- Hg₂Zn₃S₃Te₂ (space group R3m, No. 160): DFT-r2SCAN (remark: without LO-TO splitting) highest zone-center phonon 322 cm-1
- tetragonal SiS2 (space group I-42d): GAM volume 22.9 Å³/atom [experiment: volume 21.34 Å³/atom (diffraction)]
- ZrPd₂Sn (space group P6₃/mmc, No. 194): DFT (LDA) density of states within about 0.2 eV of the Fermi level 0.645 states/eV per atom
- Al₂GaP₃ (space group R3, No. 146): DFT-HSE06 computed band gap 2.41 eV
- CaBeSbH (space group P3m1, No. 156): DFT (LDA) computed smallest direct gap 1.748 eV
- NaLi₃Se₂ (space group P4̄m2, No. 115): DFT-r2SCAN (remark: doubtful) electron effective mass 0.42 m_e
- Ag₃PS₄ (space group Pmn2₁, No. 31), +1% biaxial strain in the (100) plane, other dimensions held: PET-MAD-S 1.6 (machine-learned potential) energy relative to the unstrained cell 1.510 meV/atom, mean in-plane stress, positive in tension 1.100 GPa
- SrCa₃Au₄As₄ (space group C2/m, No. 12): DFT-r2SCAN volume 23.0 Å³/atom